Computed values

Calculations on HfPdPb (F-43m) with DFT (PBEsol) yield a G_VRH of 53.45 GPa, an isotropic Young's modulus in the Voigt–Reuss–Hill (VRH) scheme of 140.6 GPa, a C11 of 185.5 GPa, a C12 of 96.96 GPa and a C44 of 60.64 GPa.

With SevenNet-0 (machine-learned potential), we obtain for TiAgCuAl (P4mm) (remark: doubtful: it relaxed to a cell whose proportions differ from the given one's by over 8%) a G_VRH of 37.29 GPa, an isotropic Young's modulus in the Voigt–Reuss–Hill (VRH) scheme of 102.0 GPa, a C11 of 155.9 GPa, a C12 of 109.8 GPa, a C13 of 119.7 GPa and a C33 of 145.3 GPa.

Calculations on Al2As2BSb (I-4m2) with PET-OMAD-S+D3(BJ) (machine-learned potential) yield a G_VRH of 37.03 GPa, an isotropic Young's modulus in the Voigt–Reuss–Hill (VRH) scheme of 95.76 GPa, a C11 of 111.3 GPa, a C12 of 51.59 GPa, a C13 of 58.67 GPa and a C33 of 139.9 GPa.

Calculations on TiNb3C4 (Pm-3m) with PET-OMAD-S (machine-learned potential) yield a G_VRH of 151.4 GPa, an isotropic Young's modulus in the Voigt–Reuss–Hill (VRH) scheme of 381.6 GPa, a highest Γ-point phonon frequency of the simulation cell of 597.2 cm-1, a mixing enthalpy with respect to Fm-3m TiC and Fm-3m NbC of -25.90 meV atom⁻¹, a Hill-averaged Poisson ratio of 0.260 and an isotropic aggregate VP of 8.039 km/s.

Calculations on antiperovskite CdNNi3 with PET-OMat-S (machine-learned potential) yield a G_VRH of 64.89 GPa, an isotropic Young's modulus in the Voigt–Reuss–Hill (VRH) scheme of 174.1 GPa, a C11 of 289.7 GPa, a C12 of 129.8 GPa, a C44 of 56.41 GPa and a Hill-averaged Poisson ratio of 0.342.

With PET-OMAD-S (machine-learned potential), we obtain for OsSe2 (Pa-3) a G_VRH of 98.45 GPa, an isotropic Young's modulus in the Voigt–Reuss–Hill (VRH) scheme of 244.9 GPa, a C11 of 325.1 GPa, a C12 of 76.72 GPa, a C44 of 84.25 GPa and a Hill-averaged Poisson ratio of 0.244.

Calculations on BeTe (F-43m) (at 2 GPa) with DFT-LDA yield a G_VRH of 45.15 GPa, an isotropic Young's modulus in the Voigt–Reuss–Hill (VRH) scheme of 112.1 GPa, a C11 of 115.9 GPa, a C12 of 50.69 GPa and a C44 of 56.15 GPa. Experiment gives BeTe (F-43m) a C11 of 89 GPa (film, Raman frequencies of folded acoustic phonons).

With PET-OMAD-S (machine-learned potential), we obtain for In4P3Sb (P-43m) a G_VRH of 27.67 GPa, an isotropic Young's modulus in the Voigt–Reuss–Hill (VRH) scheme of 71.39 GPa, a highest Γ-point phonon frequency of the simulation cell of 297.4 cm-1, a mixing enthalpy with respect to F-43m InP and F-43m InSb of 36.98 meV atom⁻¹, a Hill-averaged Poisson ratio of 0.290 and a HV (empirical estimate) of 4.178 GPa.

With PET-OMAD-S (machine-learned potential), we obtain for SbTa3 (Pm-3n) a G_VRH of 90.54 GPa, an isotropic Young's modulus in the Voigt–Reuss–Hill (VRH) scheme of 234.0 GPa, a C11 of 350.9 GPa, a C12 of 106.3 GPa, a C44 of 73.91 GPa and a Hill-averaged Poisson ratio of 0.292.

Calculations on CHfNTi (P4/mmm) with SevenNet-0 (machine-learned potential) yield a G_VRH of 144.9 GPa, an isotropic Young's modulus in the Voigt–Reuss–Hill (VRH) scheme of 368.8 GPa, a C11 of 511.9 GPa, a C12 of 276.5 GPa, a C13 of 101.2 GPa and a C33 of 483.8 GPa.

With DFT (PBEsol), we obtain for AlAs2In2Sb (I-4m2) a G_VRH of 26.16 GPa, an isotropic Young's modulus in the Voigt–Reuss–Hill (VRH) scheme of 67.70 GPa, a C11 of 96.29 GPa, a C12 of 27.80 GPa, a C13 of 42.73 GPa and a C33 of 74.20 GPa.

With DFT (PBEsol), we obtain for wurtzite CdTe (P63mc) a G_VRH of 13.80 GPa, an isotropic Young's modulus in the Voigt–Reuss–Hill (VRH) scheme of 37.30 GPa, a C11 of 61.01 GPa, a C12 of 34.98 GPa and a C13 of 28.19 GPa. Experiment gives CdTe (F-43m) a shear modulus of 14 GPa (polycrystal, 298 K). Experiment gives CdTe (zincblende, F-43m) a Young's modulus of 37 GPa.

With SevenNet-l3i5 (machine-learned potential), we obtain for BeNa2O2 (I4/mmm) a G_VRH of 22.69 GPa, an isotropic Young's modulus in the Voigt–Reuss–Hill (VRH) scheme of 58.74 GPa, a C11 of 79.49 GPa, a C12 of 17.15 GPa, a C13 of 24.05 GPa and a C33 of 163.9 GPa.

Calculations on hexagonal close-packed Zr with PET-OMAD-S (machine-learned potential) yield a G_VRH of 28.73 GPa, an isotropic Young's modulus in the Voigt–Reuss–Hill (VRH) scheme of 77.69 GPa, a C11 of 122.0 GPa, a C12 of 66.41 GPa, a C13 of 64.93 GPa and a C33 of 155.7 GPa. In experiments on Zr (P63/mmc), the shear modulus is 36 GPa (α (hcp)), the Young's modulus is 99 GPa (α (hcp)), the C11 is 144 GPa (experimental value quoted from Landolt-Börnstein), the C12 is 72.8 GPa (single crystal, ultrasonic), the C13 is 65.4 GPa (α, single crystal) and the C33 is 165 GPa (hexagonal, single crystal, 298 K).

Calculations on zinc blende InN with PET-OMAD-S (machine-learned potential) yield a G_VRH of 51.63 GPa, an isotropic Young's modulus in the Voigt–Reuss–Hill (VRH) scheme of 136.8 GPa, a C11 of 169.7 GPa, a C12 of 110.9 GPa, a C44 of 75.22 GPa and a highest Γ-point phonon frequency of the simulation cell of 556.7 cm-1.

Calculations on IrLaSi3 (I4mm) with PET-OMAD-S (machine-learned potential) yield a G_VRH of 54.01 GPa, an isotropic Young's modulus in the Voigt–Reuss–Hill (VRH) scheme of 141.3 GPa, a C11 of 171.3 GPa, a C12 of 96.71 GPa, a C13 of 89.33 GPa and a C33 of 216.9 GPa.

Calculations on fluorite-type PtGa2 (Fm-3m) with PET-OMAD-S (machine-learned potential) yield a G_VRH of 27.67 GPa, an isotropic Young's modulus in the Voigt–Reuss–Hill (VRH) scheme of 77.27 GPa, a C11 of 147.5 GPa, a C12 of 112.1 GPa, a C44 of 37.31 GPa and a Hill-averaged Poisson ratio of 0.396.

Calculations on NaCl-type BaSe with PET-OMAD-S (machine-learned potential) yield a G_VRH of 20.59 GPa, an isotropic Young's modulus in the Voigt–Reuss–Hill (VRH) scheme of 52.54 GPa, a C11 of 89.51 GPa, a C12 of 13.88 GPa, a C44 of 13.37 GPa and a highest Γ-point phonon frequency of the simulation cell of 111.8 cm-1.

With DFT (PBEsol), we obtain for cubic GaSb ((001) in-plane biaxial strain of +2%) a G_VRH of 30.49 GPa, an isotropic Young's modulus in the Voigt–Reuss–Hill (VRH) scheme of 75.17 GPa, a strain-induced change in total energy of 5.077 meV atom⁻¹, a Hill-averaged Poisson ratio of 0.233, an isotropic aggregate VP of 4.002 km/s and a polycrystalline transverse sound velocity of 2.362 km/s. As measured, unstrained GaSb (F-43m) has a shear modulus of 34.2 GPa (isotropic average of measured elastic constants), a Young's modulus of 85 GPa (polycrystal, 298 K), a longitudinal speed of sound of 4.3 km/s and a transverse speed of sound of 2.52 km/s. As measured, unstrained GaSb (sphalerite, F-43m) has a Poisson's ratio of 0.3.

With MACE-MPA-0 (machine-learned potential), we obtain for ZrNbC2 (P-3m1) a G_VRH of 101.4 GPa, an isotropic Young's modulus in the Voigt–Reuss–Hill (VRH) scheme of 266.5 GPa, a C11 of 356.2 GPa, a C12 of 143.1 GPa, a C13 of 173.9 GPa and a C33 of 495.0 GPa. Experiment gives Zr0.5Nb0.5C (alloy, Fm-3m) a Young's modulus of 451 GPa (before irradiation).

Calculations on MgSe3Ti (R-3) with PET-OMAD-S (machine-learned potential) yield a G_VRH of 25.64 GPa, an isotropic Young's modulus in the Voigt–Reuss–Hill (VRH) scheme of 67.60 GPa, a C11 of 96.00 GPa, a C12 of 44.85 GPa, a C13 of 45.64 GPa and a C33 of 93.55 GPa.

With DFT (PBEsol), we obtain for Nowotny–Juza LiPZn a G_VRH of 54.98 GPa, an isotropic Young's modulus in the Voigt–Reuss–Hill (VRH) scheme of 130.8 GPa, a C11 of 135.3 GPa, a C12 of 37.80 GPa and a C44 of 59.57 GPa.

Calculations on gray antimony (Sb) with PET-OMAD-S (machine-learned potential) yield a G_VRH of 25.07 GPa, an isotropic Young's modulus in the Voigt–Reuss–Hill (VRH) scheme of 61.80 GPa, a C11 of 82.65 GPa, a C12 of 25.00 GPa, a C13 of 23.50 GPa and a C33 of 48.48 GPa. As measured, it has a shear modulus of 19 GPa, a Young's modulus of 80 GPa (293 K), a C11 of 101 GPa (α-As type), a C12 of 32.2 GPa (α-As type), a C13 of 29.2 GPa (single crystal, 295 K) and a C33 of 42.7 GPa (single crystal, 293 K, ultrasonic).

Calculations on In3Sn (I4/mmm) with PET-OMat-S (machine-learned potential) yield a G_VRH of 5.04 GPa, an isotropic Young's modulus in the Voigt–Reuss–Hill (VRH) scheme of 14.47 GPa, a C11 of 40.34 GPa, a C12 of 37.58 GPa, a C13 of 36.45 GPa and a C33 of 41.88 GPa.

With PET-OMAD-S (machine-learned potential), we obtain for NaYS2 (R-3m) a G_VRH of 32.07 GPa, an isotropic Young's modulus in the Voigt–Reuss–Hill (VRH) scheme of 78.50 GPa, a C11 of 104.1 GPa, a C12 of 28.12 GPa, a C13 of 23.88 GPa and a C33 of 73.19 GPa.

With PET-MAD-S 1.6 (machine-learned potential), we obtain for CN2TaV2 (P3m1) a G_VRH of 225.1 GPa, an isotropic Young's modulus in the Voigt–Reuss–Hill (VRH) scheme of 536.8 GPa, a C11 of 585.5 GPa, a C12 of 125.6 GPa, a C13 of 112.0 GPa and a C33 of 759.8 GPa.

With PET-OMAD-S (machine-learned potential), we obtain for rhombohedral LiNbO3 (R3c) (at 4 GPa) a G_VRH of 71.91 GPa, an isotropic Young's modulus in the Voigt–Reuss–Hill (VRH) scheme of 181.8 GPa, a C11 of 222.3 GPa, a C12 of 65.90 GPa, a C13 of 86.73 GPa and a C33 of 235.5 GPa. Measurements on LiNbO3 (R3c) at ambient pressure find a shear modulus of 68 GPa, a Young's modulus of 170 GPa, a C11 of 203 GPa (single crystal), a C13 of 75.2 GPa (single crystal, constant electric field) and a C33 of 244 GPa. Measurements on LiNbO3 (trigonal, R3c) at ambient pressure find a C12 of 53 GPa (single crystal, 298 K).

With DFT (PBEsol), we obtain for CdMgS2 (P3m1) a G_VRH of 17.20 GPa, an isotropic Young's modulus in the Voigt–Reuss–Hill (VRH) scheme of 47.06 GPa, a C11 of 84.51 GPa, a C12 of 51.18 GPa and a C13 of 43.93 GPa.

Calculations on BInN2 (P-4m2) with PET-OMAD-S (machine-learned potential) yield a G_VRH of 118.6 GPa, an isotropic Young's modulus in the Voigt–Reuss–Hill (VRH) scheme of 300.2 GPa, a C11 of 394.7 GPa, a C12 of 71.25 GPa, a C13 of 146.4 GPa and a C33 of 416.6 GPa.

With DFT (PBEsol), we obtain for Ga3N4Sc (Cm) a G_VRH of 74.49 GPa, an isotropic Young's modulus in the Voigt–Reuss–Hill (VRH) scheme of 195.2 GPa, a highest Γ-point phonon frequency of the simulation cell of 683.5 cm-1, a Hill-averaged Poisson ratio of 0.310, an isotropic aggregate VP of 7.128 km/s and a polycrystalline transverse sound velocity of 3.738 km/s.

Calculations on Pt2Cu3 (P-3m1) with EAM (force field) yield a G_VRH of 9.38 GPa, an isotropic Young's modulus in the Voigt–Reuss–Hill (VRH) scheme of 27.57 GPa, a C11 of 182.1 GPa, a C12 of 179.6 GPa, a C13 of 109.5 GPa and a C33 of 211.8 GPa.

With DFT (PBEsol), we obtain for AlGaN2 (P4/mmm) a G_VRH of 185.9 GPa, an isotropic Young's modulus in the Voigt–Reuss–Hill (VRH) scheme of 446.7 GPa, a C11 of 547.5 GPa, a C12 of 28.87 GPa and a C13 of 172.2 GPa.